First-principles data

Task: estimate the DFT-r2SCAN result for MgBeZn2S4 in R3m (+2.4% uniaxial strain along [1-100]).
Answer: calculated band gap 3.27 eV

Task: estimate the DFT-PBEsol result for 2H-silicon carbide in #186 (starting prototype: wurtzite).
Answer: relative energy E_rel (reference: R3m structure) 3.01 meV per atom

Task: estimate the PET-OMat-S+D3(BJ) (machine-learned potential) result for B4N3P in Imm2.
Answer: volume per atom 10.6 Å3/atom

Task: estimate the DFT (LDA) result for trigonal MnVAs2 in #164 (lattice fixed to that of MnVSb2).
Answer: net magnetic moment μ 1.20 μ_B/atom

Q: What does DFT-PBE give for cubic cesium hexachloroplatinate in #225 (under uniaxial strain of +1.5% in the [001] direction, other dimensions fixed) (remark: without LO-TO splitting)?
A: The maximum zone-center phonon frequency (no LO-TO splitting) is 316 cm^-1.
Experiment gives unstrained Cs2PtCl6 (Fm-3m) a highest zone-centre phonon of 335 cm⁻¹ (powder, Raman).

Q: What does DFT-r2SCAN give for tetragonal KBiTi2O6 in #123?
A: The CBM effective mass is 0.75 m0.

Q: What does GLLB-SC give for trigonal Cd2MgS3 in #156 (+1.2% (0001) biaxial strain)?
A: The CBM effective mass is 0.21 m0.

Task: estimate the PBE+U result for tetragonal Ba2CrO3F in #129.
Answer: largest local magnetic moment (spin contribution) 2.900 μB

Task: estimate the DFT-PBE result for Ga3B2P3Sb2 in R3m (at 4 GPa).
Answer: volume per atom 19.0 Å3/atom

Task: estimate the DFT-PBEsol result for Zn5S4Se in I-4m2 (-1.2% biaxial strain in the (001) plane).
Answer: CBM effective mass 0.15 m0

Q: What does DFT-PBE give for cubic Li2MnCd2Si3 in #224?
A: The largest local magnetic moment (spin contribution) is 3.830 μB.

Q: What does PBE+D3(BJ) give for W4SeS7 in Cm (-2.4% biaxial strain in the (100) plane, other dimensions held) (remark: doubtful)?
A: The CBM effective mass is 0.43 m0.

Task: estimate the DFT-PBE result for trigonal InGaAlSb3 in #156.
Answer: E_f -0.15 eV atom⁻¹

Task: estimate the PET-OMAD-S (machine-learned potential) result for GeSi3O8 in P3 (-1% biaxial strain in the (0001) plane).
Answer: E(ε) − E(0) 0.620 meV per atom and average of the two in-plane principal stresses (tension taken as positive) -0.624 GPa

Task: estimate the HSE06@PBE result for orthorhombic InGaAlAs3 in #44 (lattice fixed to that of InGaAlP3).
Answer: calculated minimum direct energy gap 1.916 eV

Q: What does HSE06@PBE give for WO3 in P4/nmm (+2.25% uniaxial strain along [001], other dimensions held)?
A: The calculated band gap is 2.20 eV.
When unstrained WO3 (P21/c) is measured, the band gap is 2.7 eV.